DFT results

V2MoO8 [Cmm2], -2.25% uniaxial strain along [010], other dimensions held
functional: GGA-PBEsol
remark: without LO-TO splitting
highest optical phonon frequency at Γ: 983 cm-1

Pb₆S₃Se₂Te [P3m1, no. 156]
functional: MACE-MPA-0 (machine-learned potential)
ΔE_f: -0.43 eV atom⁻¹

Ba₃Sc₄O₉ [R3, no. 146], at the lattice parameters of Ba₃Lu₄O₉
functional: mBEEF
computed minimum direct band gap: 4.046 eV

SrCd2Sn2 [I4/mmm]
functional: DFT-LDA
ΔE_f: -0.36 eV atom⁻¹

Li₂LaAlO₄ [I4̄2m, no. 121]
functional: MACE-MPA-0 (machine-learned potential)
remark: without LO-TO splitting
highest optical phonon frequency at Γ: 676 cm-1

iron palladium (FePd) [Fddd, no. 70]
functional: DFT-LDA
net magnetization: 1.60 μB/atom
observed: Fe0.5Pd0.5 (alloy, Fm-3m): saturation moment per atom 1.586 μB

WMo2S5Te [P3m1], -0.5% biaxial strain in the (0001) plane
functional: GFN1-xTB (tight binding)
remark: doubtful: it relaxed to a cell whose proportions differ from the given one's by over 8%
frequency of the lowest Γ-point optical mode (negative values denote imaginary frequencies): 20.92 cm-1

TiVC [Pmn21]
functional: HSE
density of states N(E) averaged over approximately E_F ± 0.2 eV: 0.338 states/eV per atom